DFT results

Calculations on NaAlSi2O6 jadeite with DFT (PBE) (remark: doubtful: it includes the strain energy of another functional's geometry) yield a formation energy from the elements of -2.70 eV/atom. In the lab, NaAlSi2O6 (C2/c) shows a formation enthalpy of -3025.1 kJ/mol, or -3.1353 eV/atom (jadeite, 298 K).
With SCAN, we obtain for a lead-on-tin substitution (Pb_Sn) in Hf2CSn MAX phase (25% Pb substitution) a density of electronic states g(E) within roughly 0.4 eV on either side of the Fermi level of 0.345 states/eV per atom.
With HSE06@PBE, we obtain for the (100) surface of SnSi5 [I-4m2] (5.9 Å film, hydrogen-capped) a calculated VBM–CBM gap of 1.73 eV.
Calculations on a neutral silicon vacancy (V_Si) (next to 1 C) in GeSiCSn [P3m1] (32-atom cell, chemical potentials of the pure elements) with DFT (PBE) (remark: doubtful: it includes the strain energy of another functional's geometry) yield a formation energy of 2.56 eV.
With DFT (PBEsol), we obtain for an indium-on-germanium substitution (In_Ge) (site 4 of 5) in Ge5Si2C [P3m1] (5% In substitution) an a of 3.787 angstrom, a unit-cell edge length c of 12.66 angstrom, a mean distance between the dopant and the closest atom of 2.164 angstrom and a relative change in mean atomic volume of 1.184 %.
With PET-OMat-S (machine-learned potential), we obtain for a 2D slab of NdLaTe6 [Amm2] (layer count 1) (remark: doubtful: it includes the strain energy of another functional's geometry) a formation energy from the elements of -1.03 eV/atom.
Calculations on a (110)-cut slab of TiNiGe2 (~10 Å thick, indexed on the ordered crystal's axes, outermost Ni replaced by Ir) with r²SCAN+SOC yield a density of electronic states g(E) within roughly 0.2 eV on either side of the Fermi level of 0.596 states/eV per atom.
With DFT (PBEsol), we obtain for a sheet of HfZrS2Te2 (remark: doubtful) a workfunction of 4.60 eV.
With HSE06 hybrid DFT, we obtain for a phosphorus-on-oxygen substitution (P_O) (next to 1 Si) in hafnium orthosilicate [P-6m2] (substitution level 1/24) (remark: doubtful) a calculated largest energy gap near the Fermi level of 2.410 eV. Experimentally, undoped HfSiO4 (amorphous) has a band gap of 6.0 eV.
Calculations on lithium selenogallate [R3m] with PET-OMAD-S+D3(BJ) (machine-learned potential) yield an average volume per atom of 21.8 A^3/atom. As measured, LiGaSe2 (Pna21) has a volume of 22.98 Å³/atom (diffraction).
With HSE06 hybrid DFT, we obtain for a (11-20)-oriented ScGaN2 surface [P3m1] (6.7 Å thick) a valence band maximum below the vacuum level of 5.06 eV.
With DFT (PBE), we obtain for a bismuth-on-germanium substitution (Bi_Ge) in Ge3Si3N8 [P-6] (substitution level 1/6) (remark: doubtful: it includes the strain energy of another functional's geometry) an energy of substitution of 4.78 eV.
Calculations on the (110) surface of alpha-Sn [Fd-3m] (9.2 Å film, hydrogen-capped) with DFT (PBE) yield an E_vac − E_CBM of 3.90 eV.
Calculations on ZrTiSi2 [Pmc21] with BLYP yield a density of electronic states g(E) within roughly 0.2 eV on either side of the Fermi level of 0.296 states/eV per atom.
Calculations on the (0001) surface of Sc2O3 [R-3c] (4.8 Å film) with DFT (PBEsol) (remark: doubtful: it includes the strain energy of another functional's geometry) yield a surface formation energy of 1.53 J m-2.
Calculations on a (010) film of HfWO4 (about 10 Å thick ({110} on the underlying tetragonal axes), with Se for the outermost O) with DFT (PBE) yield a workfunction of 4.06 eV.
Calculations on a phosphorus-on-selenium substitution (P_Se) in antimony selenoiodide [Pnma] (substitution level 1/8) with PBE+D3(BJ) yield an energy of substitution of 1.66 eV.
Calculations on P substituting for Se in Se [P3121] (1 in 27) with PBE+D3(BJ) yield an energy of substitution of 0.48 eV.
With SevenNet-0 (machine-learned potential), we obtain for Al3Co [Pm-3m] an average volume per atom of 13.8 A^3/atom.
Calculations on a (110)-oriented SrCaOsH6 surface [F-43m] (7.8 Å thick) with r2SCAN meta-GGA yield a vertical distance between the film's topmost and bottommost nuclei of 7.493 angstrom and a minimum interatomic distance of 1.713 angstrom.
Calculations on TiIrO4 [Cmmm] with DFT (PBEsol) yield an a of 6.406 angstrom, a b-axis length of 6.441 angstrom, a unit-cell edge length c of 3.060 angstrom, a mass density of 7.997 g/cc, a mean distance to the closest neighbouring atom of 1.967 angstrom and a minimum interatomic distance of 1.963 angstrom.
With DFT (PBEsol), we obtain for a (001)-oriented Ga2Al2SiO8 surface [C2/m] (22.3 Å thick) a mean distance to the closest neighbouring atom of 1.805 angstrom, a vertical distance between the film's topmost and bottommost nuclei of 21.76 angstrom and a minimum interatomic distance of 1.731 angstrom.
Calculations on a neutral zirconium vacancy (V_Zr) in Zr2TiN3 [P-3m1] (24-atom supercell) with WC yield a density of electronic states g(E) within roughly 0.4 eV on either side of the Fermi level of 0.322 states/eV per atom.
Calculations on a 2D slab of SnSTe [P3m1] (2-layer stack) with r²SCAN+D3(BJ) yield a mean distance to the closest neighbouring atom of 2.727 angstrom, a thickness between the outermost atoms of 9.803 angstrom and a mean interlayer distance of 6.706 angstrom.